DFT results

crystal	space group	system	expt.	theory	calculated minimum direct band gap [eV]
Al<sub>3</sub>AsNP (11-20) surface	P3m1	7.3 Å thick layer	-	LAK	1.906
monoclinic ZrO2	P21/c	-	smallest direct gap 5.3 eV (monoclinic, electron energy loss spectroscopy)	PBE	3.694
GeSiSn (100) surface	Imm2	H-capped slab of thickness 8.2 Å	-	r2SCAN	1.154
ClHK<sub>2</sub> (11-20) surface	R-3m	6.4 Å thick layer	-	vdW-DF2	3.040